First-principles data

## Al2 Br2 Cu1 Se3 (space group #164)
r²SCAN+rVV10 results
calculated density: 4.18 g/cm3
energy relative to competing phases: 34 meV atom⁻¹
cohesive energy (E$_{coh}$): 3.69 eV atom⁻¹
N(E$_{F}$): 0.25 per eV per atom

## Cu1 Ge1 Sr1 (space group #194)
r²SCAN, from the optical spectrum results
intraband plasma frequency: 4.70 eV

## O5 Sb4 (space group #119)
DFT-r2SCAN results
calculated Kane energy parameter of the lowest vertical band-to-band transition: 0.40 eV

## Pd1 S4 Se2 Zr2 (space group #164)
r²SCAN+rVV10 results
magnetization M: 0.00 μB per atom

## Cd7 In2 Te10 (space group #5)
r²SCAN+rVV10, averaged at 300 K results
avg. m$_{h}$*: 0.94 mₑ

## antiperovskite K$_{3}$AuO
DFT-r2SCAN results
ion-clamped dielectric constant (r²SCAN): 4.36

## cubic antiperovskite Li$_{3}$SeF
DFT-HSE06 results
calculated E$_{g}$ (direct): 5.15 eV

## Nb2Sn (space group Cmcm)
DFT-r2SCAN results
formation energy per atom: -0.17 eV atom⁻¹

## Al1 Ca1 Ge1 (space group #187)
DFT-r2SCAN results
cell volume per atom: 22.9 Å³/atom

## Al3 Ca1 Mg1 Ni1 (space group #63)
DFT-r2SCAN results
magnetization M: 0.00 μB per atom

## As1 Na1 Rb2 (space group #63)
DFT-HSE06 results
calculated energy band gap: 0.61 eV

## Hf1 S2 (space group #141)
DFT-r2SCAN results
formation energy per atom: -1.69 eV atom⁻¹

## Al1 Li1 O8 S2 (space group #81)
DFT-r2SCAN results
formation energy per atom: -1.97 eV atom⁻¹

## As1 K1 S2 (space group #9)
r²SCAN+rVV10 results
formation energy per atom: -0.75 eV atom⁻¹

## Cd2 Ge2 Sr1 (space group #139)
isotropic Eliashberg theory in r²SCAN results
T$_{c}$ (isotropic Migdal–Eliashberg): 6.6 K

## Ba3SbI3 (space group Pmmm)
an optimally tuned hybrid (PBE-based, with a spin-orbit correction) results
offset of the lowest direct gap above the band gap, calculated with the optimally tuned hybrid: 0.08 eV

## Pt1 Rb2 Se1 Te1 (space group #44)
DFT-r2SCAN results
calculated E$_{g}$ (direct): 1.72 eV

## Be4 S5 Zn1 (space group #82)
DFT-HSE06 results
calculated energy band gap: 4.18 eV

## I4 Nb1 O2 Ta1 (space group #8)
derived from perturbation theory for the dielectric response (r²SCAN) results
maximum principal refractive index n$_{max}$: 2.91
maximum principal value of the niobium Born effective charge tensor: 10.02 e

## B1 S1 (space group #164)
r²SCAN+rVV10 results
DOS effective mass of electrons m$_{de}$: 2.54 mₑ
lightest principal electron mass: 0.37 mₑ
electron effective mass in the heaviest direction: 0.99 mₑ
CB to CB+1 separation ΔE at the CBM k-point: 0.80 eV
DOS effective mass m$_{d}$* for holes: 1.02 mₑ
m$_{h}$* along the lightest direction: 0.26 mₑ
experiment: B1 S1 (R-3m): hole mass = 0.93 m_e (in the basal plane, 295 K, micro-ARPES)

## O3 Ra1 Th1 (space group #127)
r²SCAN, from the elastic constants results
v$_{L}$ (polycrystal): 4.59 km/s
S-wave velocity V$_{S}$ of the polycrystalline aggregate: 2.51 km/s
Debye characteristic temperature from elastic data: 311 K

## Hf1 Na2 O3 (space group #12)
DFT-HSE06 results
calculated energy band gap: 6.48 eV

## Br2 Sr1 (space group #29)
DFT-r2SCAN results
total (electronic + ionic) dielectric constant: 7.5

## F8 Sn3 Sr1 (space group #99)
r²SCAN+rVV10 results
calculated density: 5.43 g/cm3
energy relative to competing phases: 38 meV atom⁻¹
cohesive energy (E$_{coh}$): 4.49 eV atom⁻¹